When NaBaIn2GaP4 [P-42m] (-3% uniaxial strain along [001]) is calculated with DFT (r2SCAN), the computed band gap is 0.00 eV.
We ran optB88-vdW on Mo2Sn2S7Se [P3m1, no. 156] (remark: doubtful: it includes the strain energy of another functional's geometry) and found that its energy of formation is -0.49 eV/atom.
When TiW [Pm-3m, no. 221] is calculated with DFT (PBE), the energy of formation is 0.09 eV/atom.
We ran DFT (PBEsol) on V2GeO4F2 [Pnma, no. 62] ((100) biaxial strain, ε = -1%) and found that its volume is 11.1 Å³/atom. As measured, unstrained V2GeO4F2 (Pnma) has a volume of 11.33 Å³/atom (diffraction).